Calculated properties

[DFT (r2SCAN)] tetragonal ordered Cd0.75Hg0.25S in P-4m2, No. 115, Sb-for-S substitution (SbS) (next to 4 Cd), 1 of 16 replaced: unit-cell parameter a = 4.164 angstrom, lattice constant c = 12.01 angstrom, mean distance between the dopant and its 4 nearest neighbours = 2.753 angstrom, volume change per atom = 1.920 %
[DFT-PBEsol] (10-10)-oriented rhombohedral YRuCo2Ga4 surface in R-3m, No. 166, t_film = 3.5 Å: electron work function = 4.09 eV
[vdW-DF2] trigonal CdHgSeTe in P3m1, No. 156, neutral Cu interstitial (Cu(i)), 48 atoms per supercell: computed HOMO-LUMO gap = 0.000 eV
[DFT (r2SCAN)] hexagonal YNi3Cu2 in P6/mmm, No. 191: density of electronic states g(E) within roughly 0.4 eV on either side of the Fermi level = 0.745 states/eV per atom
[DFT-PBEsol] (001)-oriented scheelite-type ErVO4 surface, t_film = 11.0 Å (remark: doubtful: the run may have ended in a false, metastable or unconverged electronic or spin state): computed band gap E_g = 0.58 eV
[hybrid DFT (HSE06)] trigonal CoPt2Ni3 in P3m1, No. 156: net magnetization = 0.84 μB/atom
[DFT-PBEsol] InBi in P4/nmm, Lu substituting for In, 12.5% Lu: density of electronic states g(E) within roughly 0.4 eV on either side of the Fermi level = 0.414 states/eV per atom
[PBEsol+D3] Sb4SiS8 in F-43m: computed band gap E_g = 0.90 eV
[DFT (r2SCAN)] cubic MgHfNiCu in F-43m, No. 216: atomic volume = 15.1 Å³/atom
[DFT-PBEsol] tetragonal Ca2Pt2Pd2P3 in I-4m2, No. 119 (remark: doubtful: it relaxed to a cell whose proportions differ from the given one's by over 8%): density of electronic states g(E) within roughly 0.4 eV on either side of the Fermi level = 0.381 states/eV per atom
[hybrid DFT (HSE06)] (101)-oriented tetragonal Nb5Mo4Al surface in P4/mmm, No. 123, t_film = 9.5 Å: electron work function = 3.71 eV
[optPBE-vdW] monoclinic Ca2NiSn2 in C2/m, No. 12: density of electronic states g(E) within roughly 0.4 eV on either side of the Fermi level = 0.554 states/eV per atom
[r2SCAN+D3(BJ)] monoclinic CdZn3S3Te in Cm, No. 8, P-for-S substitution (PS) (site 3 of 3), 1 of 12 replaced: computed largest gap near E_F = 0.783 eV, computed HOMO-LUMO gap = 0.000 eV
[hybrid DFT (HSE06)] monoclinic ordered In0.375Ga0.625As in Pm, No. 6, neutral Ga antisite on the In site (GaIn) (site 3 of 3), 32-atom cell, chemical potentials of the pure elements (remark: doubtful: it includes the strain energy of another functional's geometry): formation energy = -0.18 eV
[DFT-PBEsol] tetragonal LaY4Al5 in P4/mmm, No. 123: second-order elastic constant C33 = 85.49 GPa, second-order elastic constant C44 = 66.21 GPa, Poisson's ratio (Hill) = 0.255, longitudinal wave velocity of the polycrystalline aggregate = 5.081 km s⁻¹, transverse sound velocity v_t of the polycrystalline aggregate = 2.915 km s⁻¹, Debye characteristic temperature from elastic data = 337.2 K
[SCAN+rVV10] scheelite-type ScVO4 in I4_1/a, No. 88: computed largest gap near E_F = 2.754 eV, computed HOMO-LUMO gap = 2.754 eV; vs experimental value: ScVO4 (I41/amd): optical gap 3.49 eV (77 K, lowest band of the luminescence excitation spectrum)
[DFT (LDA)] triclinic Sc8CuC4 in P-1, No. 2: density of electronic states g(E) within roughly 0.4 eV on either side of the Fermi level = 0.848 states/eV per atom
[DFT (r2SCAN)] (101)-oriented tetragonal Nb4CoAs surface in P4/mcc, No. 124, t_film = 5.9 Å: γ_surf = 2.18 J/m²
[r2SCAN+D3(BJ)] orthorhombic ZrTaNbMoS8 in Pmm2, No. 25 (remark: doubtful: two programs disagree under rVV10): net magnetization = 0.08 μB/atom
[hybrid DFT (HSE06)] monoclinic LaAl3O6 in C2/c, No. 15, Sr-for-La substitution (SrLa), 1 of 4 replaced: unit-cell parameter a = 10.64 angstrom, unit-cell parameter b = 9.135 angstrom, lattice constant c = 6.217 angstrom, mean distance between the dopant and its 8 nearest neighbours = 2.672 angstrom, volume change per atom = 0.946 %
[PET-OMat-S (machine-learned potential)] orthorhombic Hf2Cu3Ga in Fmmm, No. 69, neutral Hf vacancy defect (VHf) (next to 10 Cu, 2 Ga and 2 Hf), 36-atom cell, chemical potentials of the pure elements: formation energy = 2.46 eV
[DFT-PBEsol] Ca6PdSb2 in P-62m, P substituting for Sb, 1 in 6: density of electronic states g(E) within roughly 0.4 eV on either side of the Fermi level = 0.590 states/eV per atom
[rev-vdW-DF2] VRh2Ga in P4/mmm, Ru substituting for Rh, 1 in 16 (remark: doubtful: it includes the strain energy of another functional's geometry): substitution energy E_sub = 0.51 eV
[DFT (r2SCAN)] monoclinic Sn3Ge3Se4Te2 in Cm, No. 8, Bi-for-Te substitution (BiTe) (next to 4 Ge and 2 Sn), 1 of 6 replaced (remark: doubtful: the k-points may have missed a band edge, or a crossing of bands): computed largest gap near E_F = 0.339 eV
[r2SCAN+SOC] rhombohedral Ti3TaC2N2 in R-3m, No. 166, Zr-for-Ta substitution (ZrTa), 1 of 4 replaced: density of electronic states g(E) within roughly 0.4 eV on either side of the Fermi level = 0.354 states/eV per atom
[DFT (r2SCAN)] (100)-oriented orthorhombic Pd3Ag4 surface in Immm, No. 71, t_film = 7.0 Å: electron work function = 4.47 eV
[hybrid DFT (HSE06)] brownmillerite Ca2Al2O5, Na-for-Al substitution (NaAl) (4-fold site), 1 of 8 replaced (remark: doubtful): net spin magnetisation per cell = 2 Bohr magnetons
[hybrid DFT (HSE06)] (010)-oriented monoclinic IrRhAl4 surface in C2/m, No. 12, t_film = 7.1 Å: computed band gap E_g = 0.00 eV
[rev-vdW-DF2] cubic NbWMo2 in Fm-3m, No. 225, neutral Mo antisite on the W site (MoW), 32 atoms per supercell: density of electronic states g(E) within roughly 0.4 eV on either side of the Fermi level = 0.513 states/eV per atom
[rSCAN] tetragonal Sr2Au4GaAl3 in P-4m2, No. 115, neutral Sr vacancy defect (VSr), 30-atom cell, chemical potentials of the pure elements (remark: doubtful: it includes the strain energy of another functional's geometry): formation energy = 3.38 eV
[DFT (r2SCAN)] (100)-oriented monoclinic Li2MnTeO6 surface in C2, No. 5, t_film = 7.1 Å: maximum site-projected spin moment = 2.602 Bohr magnetons
[hybrid DFT (HSE06)] tetragonal CaLa4Te5 in I4/m, No. 87, neutral Te self-interstitial (Te(i)), 30 atoms per supercell: density of electronic states g(E) within roughly 0.4 eV on either side of the Fermi level = 0.412 states/eV per atom